{"formula": "PbOs₂Ti", "sg": "Fm-3m", "xc": "PET-MAD-S 1.6 (machine-learned potential)", "average volume per atom [A^3/atom]": 16.4}
{"formula": "Ag3Sb", "sg": "Pmmn", "xc": "PET-OMat-S (machine-learned potential)", "remark": "without LO-TO splitting", "top zone-centre optical mode [1/cm]": 130}
{"formula": "BaSbO₃", "sg": "R-3", "xc": "r²SCAN", "remark": "without LO-TO splitting", "top zone-centre optical mode [1/cm]": 606, "lab value": "BaSbO3 (breathing-distorted cubic perovskite, Fm-3m): highest zone-centre phonon 672 cm⁻¹ (powder, Raman scattering)"}
{"formula": "InGa3S4Te2", "sg": "P1", "xc": "SCAN+rVV10", "average volume per atom [A^3/atom]": 26.3}
{"formula": "KS₈", "sg": "I-4m2", "xc": "r²SCAN", "formation energy [eV per atom]": -0.17}
{"formula": "ZrTaHfSi₆", "sg": "P2", "xc": "vdW-DF-cx", "density of electronic states g(E) within roughly 0.2 eV on either side of the Fermi level [states/eV per atom]": 0.273}
{"formula": "Cr₅Ti", "sg": "C2/m", "xc": "r²SCAN", "remark": "without LO-TO splitting", "top zone-centre optical mode [1/cm]": 364}
{"formula": "Ba3Sc2Cu2O5S2", "sg": "I4/mmm", "case": "-2.25% uniaxial strain along [001]", "xc": "evGW@r2SCAN", "calculated band gap [eV]": 3.17, "lab value": "unstrained Ba3Sc2Cu2O5S2 (I4/mmm): band gap 3.24 eV (powder, diffuse reflectance)"}